Calculated properties

CaNb2O4 in Pbcm, no. 57, pH: 7 | a Pourbaix diagram (r²SCAN, with tabulated energies of ions and oxides) | Pourbaix decomposition energy at pH 7 and 1.23 V 0.99 eV/atom | atomic fraction lost to dissolution or gas evolution at pH 7 and 1.23 V (excluding O and H) 0.00 % | volume of oxygen-bearing solid decomposition products relative to the original volume at 1.23 V and pH 7 1.3
K2PbBe2F8 in R-3m | HSE06 | theoretical Eg (direct) 7.21 eV
Ca4CoO6 in R-3c, no. 167 | r²SCAN+U | volume per atom 12.1 A^3/atom
Cr8F48Mo7Ti in R-3, no. 148 | r²SCAN+U | density 4.14 g/cm³ | energy relative to competing phases 1 meV atom⁻¹
Au3GaMg2 in P-3m1, no. 164 | r2SCAN | volume per atom 17.2 A^3/atom
Cd3Cu6Ge2S12Sn in I-42m, no. 121, neutral S-site vacancy (V_S) | r2SCAN | total magnetic moment change ΔM upon vacancy formation 0.00 μ_B
L10 PtZn in P4/mmm, (101) surface, slab: large | RPBE | ΔE_H (RPBE) -0.28 eV | adsorption energy of CO calculated with the RPBE functional -1.129 eV | ΔE_H* − ΔE_CO* from RPBE 0.85 eV
W3B2 in P4/mbm, (201) surface | r2SCAN | adsorption energy of intact H2O (r²SCAN) -0.84 eV